Calculated properties

MnNi4Zn3 (R-3m), (01-15) surface by r²SCAN → γ_surf 1.98 J/m^2
beta-B2Mo(10-14) slab by r²SCAN → γ_surf 2.40 J/m^2
ScNbP (Pnma), (001) surface by LDA → γ_surf 2.18 J/m^2
Sr (Fm-3m) by r²SCAN+rVV10 (remark: the magnetic order is undecided) → largest atomic magnetic moment 0.06 Bohr magnetons, magnetisation μ0M 0.04 T, magnitude of the spin polarization at the Fermi level 3 %
MoSi2Zr2 (P4/mbm, no. 127) by r²SCAN → average volume per atom 17.1 Å³/atom
NiRe2Ti3(110) slab (P4/mmm, no. 123), without spin polarization by r²SCAN → electron work function 4.65 eV
BSe3Y4 (Cmmm, no. 65) by r²SCAN → crystal density 5.42 g/cm³, E_compound − E_competing phases 12 meV/atom, atomization energy per atom 5.49 eV atom⁻¹, density of states at the Fermi energy 0.25 per eV per atom
Ti3CO3 (P21/m) by r²SCAN → modulus of rigidity 113 GPa, modulus of elasticity 277 GPa
SrSi2 (Pnma) by r²SCAN+rVV10 → net magnetic moment μ 0.00 μ_B/atom
Co4FeTh(10-10) slab (P-6m2, no. 187) by r²SCAN (remark: on the ThCo side of (10−10), next to Co and Th) → EFS(H2 dissociation, adjacent fragments, r²SCAN) -1.98 eV
Ag2CdS3SeSn(111) slab (Cm, no. 8) by r²SCAN → γ_surf 0.41 J/m^2
Cu2HgS3SeSn (Cm, no. 8) by the study of doping limits (r²SCAN+rVV10, against HSE06's band edges) → E_CBM − E_pin for n-type doping -0.014 eV, p-type Fermi level limit above Ev 0.14 eV
HfNbNi6 (P-6m2) by r²SCAN → modulus of rigidity 89 GPa, modulus of elasticity 236 GPa
fluorite-type PtAl2 (Fm-3m) by r²SCANh → net magnetic moment μ 0.00 μ_B/atom
La8NbO32V7 (P1, no. 1) by HSE06 → formation energy -3.13 eV atom⁻¹
Ni5Si3Th(010) slab (Pnma, no. 62), without spin polarization by r²SCAN → γ_surf 1.89 J/m^2
Ga2GeMgN4 (Pmn21, no. 31) by r²SCAN+rVV10 → average volume per atom 11.5 Å³/atom
MAX-phase CGaMn2 by r²SCAN → average volume per atom 11.3 Å³/atom
Sc2Si4Ti3(110) slab (P21/c, no. 14) by r²SCAN → γ_surf 1.97 J/m^2
Ru (Fm-3m), (211) surface by r²SCAN → electron work function 4.55 eV; vs experimental value: Ru (hcp, P63/mmc): work function 4.71 eV (298 K)
GeScTa (P4/nmm, no. 129) by r²SCAN → modulus of rigidity 53 GPa, modulus of elasticity 139 GPa
AgInTe2(102) slab (I-42d, no. 122) by r²SCAN → γ_surf 0.31 J/m^2
zabuyelite (CLi2O3) by HSE06 → calculated direct band gap 7.29 eV; vs experimental value: optical gap 7.5 eV (roughly, between 7.1 and 7.6 eV by the onset's assumed shape, at 295 K, by reflection electron energy loss spectroscopy)
FeNiPt6 (P4/mmm, no. 123) by r²SCAN → lowest formation energy of an AB + BA antisite defect pair -0.01 eV